Simulation summary

Q: What does r2SCAN+D3(BJ) give for Se-site Br (BrSe) (site 2 of 5) in ordered Ga<sub>0.875</sub>Al<sub>0.125</sub>Te<sub>0.375</sub>Se<sub>0.625</sub> (space group P3m1, no. 156) (1 out of 15)?
A: The lattice constant a is 3.890 Å, the lattice constant c is 32.81 Å, the mean distance from the doped site to its 3 nearest neighbours is 2.679 Å and the change in volume per atom is 0.440 %.

Q: What does PBEsol+DMFT give for As2 Ba1 Mn2 O1 (space group P4/mmm, no. 123)?
A: The largest lasting moment of a d shell in the paramagnet is 3.673 μB and the largest instantaneous moment of a d shell is 3.835 μB.

Task: estimate the r²SCAN result for an atomically thin sheet of Br1 Co1 Te1 (space group Pmmn, no. 59) (1 ML).
Answer: work function 5.98 eV

Q: What does BEEF-vdW give for a (110) slab of barium zinc phosphide (BaZnP) (space group C2/m, no. 12) (film thickness 11.7 Å)?
A: The ionization energy is 2.96 eV.

Q: What does r²SCAN give for a (10-10) slab of hafnium gallium nitride (Hf<sub>2</sub>GaN) (space group P6<sub>3</sub>/mmc, no. 194) (film thickness 5.5 Å)?
A: The mean distance to the nearest neighbour is 2.325 Å, the distance between the film's outermost nuclei is 5.503 Å and the shortest distance between two atoms is 2.159 Å.

Task: estimate the HSE12+SOC result for a (110) slab of iridium rhodium germanide (IrRhGe<sub>4</sub>) (space group I4<sub>1</sub>/amd, no. 141) (film thickness 4.2 Å).
Answer: density of states within about 0.2 eV of the Fermi level 0.334 states/eV per atom

Task: estimate the LDA result for a (11-20) slab of Cl1 F2 K1 (space group R-3m, no. 166) (film thickness 10.8 Å).
Answer: theoretical band gap 3.08 eV

Task: estimate the r²SCAN result for a (001) slab of Ni-Bi compound NiBi<sub>2</sub> (space group Pa-3, no. 205) (film thickness 9.7 Å).
Answer: density of states within about 0.2 eV of the Fermi level 0.526 states/eV per atom

Q: What does MACE-MPA-0 (machine-learned potential) give for layered perovskite distrontium ruthenate?
A: The volume is 14.1 Å³ per atom.
Measurements on it find a volume of 13.60 Å³/atom (diffraction).

Q: What does r²SCAN give for Cd substituting for Ti in TiCoSi (space group P-62m) (1 in 9)?
A: The substitution energy is 3.10 eV.

Task: estimate the r²SCAN result for cadmium mercury telluride (Cd<sub>6</sub>HgTe<sub>7</sub>) (space group P1, no. 1).
Answer: lattice constant a 4.641 Å, lattice constant b 8.034 Å and lattice constant c 13.91 Å

Q: What does PBEsol give for the (110) surface of TiSe (space group Pnma) (6.0 Å film)?
A: The work function is 3.88 eV.

Task: estimate the OFR2 result for ordered AuCu<sub>2</sub>Mg<sub>0.5</sub>Zn<sub>0.5</sub> (space group C222, no. 21).
Answer: formation energy -0.15 eV per atom

Q: What does PBEsol give for Li substituting for Cu in UCuAs2 (space group P4/nmm) (1 in 8)?
A: The density of states within about 0.4 eV of the Fermi level is 1.526 states/eV per atom, the spin polarisation near the Fermi level is 76.21 %, the net spin moment of the cell is 17.59 μB and the largest spin moment on one atom is 1.919 μB.

Task: estimate the r2SCAN+rVV10 result for a (11-20) slab of Ni-Au-Sn compound Ni<sub>2</sub>AuSn<sub>4</sub> (space group R-3m, no. 166) (film thickness 10.5 Å).
Answer: density of states within about 0.2 eV of the Fermi level 0.469 states/eV per atom

Q: What does r²SCAN give for Zn-site Al (AlZn) in Pt-Au-Zn compound PtAu<sub>2</sub>Zn (space group P4mm, no. 99) (1 out of 8)?
A: The lattice constant a is 2.884 Å, the lattice constant c is 7.659 Å, the mean distance from the doped site to its 12 nearest neighbours is 2.746 Å and the change in volume per atom is 0.152 %.

Task: estimate the PBEsol+D3(BJ) result for the (10-10) surface of Cs3F2Cl (space group P-3m1) (11.4 Å film).
Answer: ionization energy 4.96 eV

Task: estimate the MS-B86bl result for an atomically thin sheet of hafnium tin selenide (HfSnSe<sub>4</sub>) (space group P2<sub>1</sub>/m, no. 11) (1 ML).
Answer: theoretical band gap 0.84 eV

Task: estimate the HISS result for a (100) slab of Y-In-Sn compound Y<sub>2</sub>InSn<sub>2</sub> (space group P4/mbm, no. 127) (film thickness 11.6 Å).
Answer: work function 3.38 eV

Q: What does r2SCAN+SOC give for a (11-20) slab of cesium thallium telluride (CsTlTe) (space group P3m1, no. 156) (film thickness 14.9 Å)?
A: The theoretical band gap is 1.06 eV.

Task: estimate the r2SCAN+rVV10 result for a (100) slab of vanadium cobalt germanide (VCoGe) (space group Pnma, no. 62) (film thickness 6.0 Å).
Answer: surface energy 2.27 J/m²

Q: What does r²SCAN give for Ta-site Ru (RuTa) (site 2 of 2) in anosovite-type tantalum(V) nitride (1 out of 18)?
A: The lattice constant a is 3.877 Å, the lattice constant b is 10.23 Å, the lattice constant c is 10.28 Å, the mean distance from the doped site to its 6 nearest neighbours is 2.064 Å and the change in volume per atom is -0.374 %.

Task: estimate the PBEsol result for the (0001) surface of MgCu2Zn4 (space group R-3m) (18.5 Å film).
Answer: surface energy 1.21 J/m²

Q: What does rev-vdW-DF2 give for an atomically thin sheet of C3 Ge2 Si4 Sn1 (space group Imm2, no. 44) (1 ML)?
A: The cleavage energy is 0.29 J/m².

Task: estimate the r²SCAN result for SnGe2Si2C (space group Cm).
Answer: formation energy 0.35 eV per atom

Task: estimate the HSE06 result for Li-site Co (CoLi) in ilmenite-type LN (25% Co-doped).
Answer: theoretical gap between filled and empty levels 1.459 eV, net spin moment of the cell 2 μB and largest spin moment on one atom 2.253 μB

Task: estimate the SCAN+rVV10 result for a (010) slab of Ti-Ir compound TiIr<sub>2</sub> (space group Cmmm, no. 65) (film thickness 11.8 Å).
Answer: work function 5.27 eV

Task: estimate the r²SCAN result for the (110) surface of In3Se2S2 (space group C2/m) (7.4 Å film).
Answer: surface energy 0.50 J/m²

Task: estimate the HSE06 result for a (0001) film of Ti3Mo2 (about 9 Å thick ({111} on the underlying cubic axes)).
Answer: density of states within about 0.2 eV of the Fermi level 0.898 states/eV per atom

Task: estimate the TASK result for cesium manganese bromide (Cs<sub>2</sub>MnBr<sub>6</sub>) (space group Fm-3m, no. 225).
Answer: largest spin moment on one atom 3.624 μB

Task: estimate the r²SCAN result for Pb substituting for Ta in Ba2LaTaO6 (space group C2/m) (1 in 4).
Answer: substitution energy 9.81 eV

Q: What does HSE06 give for a (11-20) slab of titanium silver telluride (Ti<sub>3</sub>AgTe<sub>6</sub>) (space group R-3, no. 148) (film thickness 6.6 Å)?
A: The work function is 4.71 eV.